Calculated properties

When Li4ZnP2 (space group Cc, #9) is calculated with r²SCAN+rVV10, Reuss's bound at 300 K, the r2SCAN Reuss-averaged bulk modulus at room temperature is 47.8 GPa.

We ran r²SCAN, Reuss's bound at 300 K on MgAl2S4 (space group Imma, #74) and found that its r2SCAN Reuss-averaged bulk modulus at room temperature is 32.9 GPa.

When Mg3TiNi8Ge4 (space group Pm-3m, #221) is calculated with r²SCAN, Reuss's bound at 300 K, the r2SCAN Reuss-averaged bulk modulus at room temperature is 135.5 GPa.

When KNa4Ca4V4O16F (space group I-4, #82) is calculated with r²SCAN, Reuss's bound at 300 K, the r2SCAN Reuss-averaged bulk modulus at room temperature is 57.9 GPa.

When normal spinel MgAl2O4 is calculated with r²SCAN, Reuss's bound at 300 K, the r2SCAN Reuss-averaged bulk modulus at room temperature is 193.1 GPa. In experiments on it, the bulk modulus is 191 GPa (normal spinel, powder).

We ran r²SCAN, Reuss's bound at 300 K on Lu3Ga2Al3O12 garnet and found that its r2SCAN Reuss-averaged bulk modulus at room temperature is 182.4 GPa.

When ZnIn2GeN4 (space group I-4, #82) is calculated with r²SCAN+rVV10, Reuss's bound at 300 K, the r2SCAN Reuss-averaged bulk modulus at room temperature is 159.5 GPa.

We ran r²SCAN, Reuss's bound at 300 K on TmZr2 (space group P6/mmm, #191) and found that its r2SCAN Reuss-averaged bulk modulus at room temperature is 74.5 GPa.